{"formula": "Ru4Ir5", "sg": "I4/mmm", "xc": "hybrid DFT (HSE06)", "density of states within about 0.2 eV of the Fermi level [states/eV per atom]": 0.691, "shear modulus (Hill average) [GPa]": 267.1, "Young's modulus (Hill average) [GPa]": 650.4, "elastic constant C11 [GPa]": 764.9, "elastic constant C12 [GPa]": 141.6, "elastic constant C13 [GPa]": 246.2}
{"formula": "Pb2BeCd3Se6", "sg": "P3m1", "xc": "DFT (r2SCAN)", "calculated band gap [eV]": 0.9}
{"formula": "Pb2Zn3SnS6", "sg": "P3m1", "xc": "DFT (r2SCAN)", "remark": "doubtful: it relaxed to a cell whose proportions differ from the given one's by over 8%", "volume [Å³ per atom]": 25}
{"formula": "IrMn", "sg": "P4/mmm", "xc": "PBEsol+DMFT", "largest lasting moment of a d shell in the paramagnet [μB]": 1.763, "largest instantaneous moment of a d shell [μB]": 2.630, "mass enhancement of the quasiparticles": 3.427}
{"formula": "tetrachloromethane", "sg": "Cmc2_1", "xc": "HSE06+D3", "calculated band gap [eV]": 6.2}
{"formula": "Fe5CoRh2", "sg": "I4/mmm", "case": "-2.25% biaxial strain in the (001) plane", "xc": "DFT-PBEsol", "strain normal to the (001) plane [%]": 2.764}
{"formula": "Mn8Sn", "sg": "I4/mmm", "case": "+1% uniaxial strain along [001]", "xc": "PET-OMat-S (machine-learned potential)", "energy relative to the unstrained cell [meV/atom]": 0.454, "uniaxial stress, positive in tension [GPa]": 1.174}
{"formula": "C4H6N6S3", "sg": "C2/c", "xc": "rVV10", "volume [Å³ per atom]": 12}
{"formula": "BaIrO2", "sg": "Cmcm", "case": "+2% biaxial strain in the (010) plane", "xc": "rVV10+SOC", "density of states within about 0.2 eV of the Fermi level [states/eV per atom]": 0.425}
{"formula": "SnCd2STe2", "sg": "C2/m", "xc": "DFT (r2SCAN)", "formation energy [eV per atom]": -0.4}
{"formula": "SrNbPO2", "sg": "P4/mmm", "xc": "DFT (r2SCAN)", "volume [Å³ per atom]": 17}
{"formula": "BaSr5O6", "sg": "C2/m", "xc": "hybrid DFT (HSE06)", "volume [Å³ per atom]": 18}
{"formula": "Ba2Nb5O9", "sg": "P4/mmm", "case": "+3% biaxial strain in the (001) plane", "xc": "WC", "density of states within about 0.4 eV of the Fermi level [states/eV per atom]": 0.225}
{"formula": "Mn3SnN", "sg": "Cmcm", "xc": "DFT-PBEsol", "lowest optical phonon at the zone centre (negative if imaginary) [cm⁻¹]": 88.40}
{"formula": "CrPd3", "sg": "I4/mmm", "case": "-1.6% biaxial strain in the (001) plane", "xc": "DFT-PBEsol", "volume [Å³ per atom]": 14}
{"formula": "aluminium selenide", "sg": "Pna2_1", "xc": "GW (G0W0 from r²SCAN)", "calculated band gap [eV]": 2.1, "measured": "Al2Se3 (defect wurtzite, P63mc): band gap = 3.1 eV (300 K)"}
{"formula": "Ca2YRuO6", "sg": "C2/m", "xc": "DFT (r2SCAN)", "remark": "not the ground state", "mean electron effective mass [electron masses]": 0.95}
{"formula": "Hf4SnS9Se", "sg": "P3m1", "case": "at 4 GPa", "xc": "HSE06+D3", "change in volume [%]": -10.53}
{"formula": "Ba2LuBiO6", "sg": "R-3", "xc": "sX-LDA", "calculated smallest direct gap [eV]": 3.542}
{"formula": "TiMoSnS6", "sg": "R3", "xc": "BEEF-vdW", "formation energy [eV per atom]": -0.7}
{"formula": "Sr2NiCuP2", "sg": "P-6m2", "xc": "LAK", "remark": "doubtful: it includes the strain energy of another functional's geometry", "formation energy [eV per atom]": -0.9}
{"formula": "Sb3S3O2", "sg": "I4/mmm", "case": "-1.5% biaxial strain in the (001) plane", "xc": "r²SCAN+D3(BJ)", "volume [Å³ per atom]": 18}
{"formula": "Zn2Ge2PAs3", "sg": "Amm2", "xc": "DFT (r2SCAN)", "density of states within about 0.4 eV of the Fermi level [states/eV per atom]": 0.140, "energy relative to the C2 order [meV/atom]": 72.30}
{"formula": "Ru3Ir2Co5", "sg": "P3m1", "xc": "DFT-PBEsol", "volume [Å³ per atom]": 12}
{"formula": "Sc2TiCu", "sg": "P4/mmm", "case": "-1.5% uniaxial strain along [001], other dimensions held", "xc": "DFT (r2SCAN)", "density of states within about 0.2 eV of the Fermi level [states/eV per atom]": 1.129, "mean Fermi velocity [10⁵ m/s]": 2.449, "energy relative to the unstrained cell [meV/atom]": 1.703, "uniaxial stress, positive in tension [GPa]": -1.651}
{"formula": "HgPbSeTe", "sg": "R3m", "xc": "PET-OMat-S (machine-learned potential)", "formation energy [eV per atom]": -0.2}
{"formula": "calcium disulphide", "sg": "Pna2_1", "xc": "DFT-PBEsol", "mean electron effective mass [electron masses]": 0.66}
{"formula": "hafnium orthosilicate", "sg": "F-43m", "case": "-1.2% uniaxial strain along [110]", "xc": "GW (G0W0 from PBE)", "calculated smallest direct gap [eV]": 7.042}
{"formula": "AgH2OCl", "sg": "Pmma", "case": "-1% biaxial strain in the (001) plane", "xc": "DD-r²SCANH", "calculated smallest direct gap [eV]": 4.318, "median energy of the optical transitions [eV]": 11.94}
{"formula": "hexagonal WC", "sg": "P-6m2", "case": "-1.5% biaxial strain in the (11-20) plane", "xc": "MS-PBEl", "volume [Å³ per atom]": 10, "measured": "unstrained WC (P-6m2): volume = 10.38 Å³/atom (300 K, diffraction)"}
{"formula": "La2Ni4ZnGa3", "sg": "P-4m2", "xc": "DFT (r2SCAN)", "lattice constant a [Å]": 4.227, "lattice constant c [Å]": 9.666, "density [g/cm³]": 7.568, "mean distance to the nearest neighbour [Å]": 2.573, "shortest distance from Zn to its first shell of neighbours [Å]": 2.458, "longest distance from Zn to its first shell of neighbours [Å]": 2.458}
{"formula": "Ga2CrTeO8", "sg": "Cmmm", "case": "+2.4% biaxial strain in the (001) plane", "xc": "hybrid DFT (HSE06)", "net magnetic moment [μB per atom]": 0.2}